Calculated properties

DFT-r2SCAN gives YZr<sub>3</sub>Al<sub>8</sub> [R3m] a formation energy of -0.58 eV per atom.

r²SCAN+rVV10 predicts that Tb<sub>2</sub>MgNi<sub>2</sub> [P4/mbm] has a formation energy of -0.34 eV per atom.

DFT-HSE06 predicts that Ruddlesden-Popper Ba<sub>2</sub>ZrO<sub>4</sub> has a formation energy of -3.20 eV per atom.

DFT-r2SCAN gives MnNiP [Pnma] a formation energy of -0.64 eV per atom.

DFT-r2SCAN predicts that CuRuO<sub>4</sub> [Cmmm] has a formation energy of -0.86 eV per atom.

DFT-r2SCAN gives Sc5ZrCo4 [P4/mmm] a formation energy of -0.23 eV per atom.

DFT-HSE06 gives Mg<sub>2</sub>CdZnS<sub>4</sub> [Pmn2<sub>1</sub>] a formation energy of -1.22 eV per atom.

DFT-r2SCAN predicts that Sr3CaMn2FeO10 [I4mm] has a formation energy of -2.57 eV per atom.

DFT-r2SCAN gives Ti<sub>6</sub>C<sub>2</sub>N [P4<sub>2</sub>/mnm] a formation energy of -0.99 eV per atom.

DFT-r2SCAN predicts that SrSb<sub>3</sub> [C2/m] has a formation energy of -0.61 eV per atom.

r²SCAN+rVV10 gives bismuth tellurobromide [Pmmn] a formation energy of -0.47 eV per atom. Experiment gives BiTeBr (P3m1) a formation enthalpy of -127.2 kJ/mol, or -0.4394 eV/atom (298 K, from decomposition vapour pressure data).

DFT-HSE06 predicts that Sr<sub>4</sub>(CN<sub>2</sub>)N<sub>2</sub> [Pnma] has a formation energy of -0.67 eV per atom.

DFT-r2SCAN gives 2H-NbSe2 [P63/mmc] a formation energy of -1.01 eV per atom.

DFT-r2SCAN gives Cu<sub>2</sub>CdGeTeS<sub>3</sub> [Cm] a formation energy of -0.42 eV per atom.

DFT-r2SCAN predicts that RbSr(CO<sub>3</sub>)F [P-6m2] has a formation energy of -2.60 eV per atom.

DFT-r2SCAN gives Mn2Ru4GaGe [R-3m] a formation energy of -0.35 eV per atom.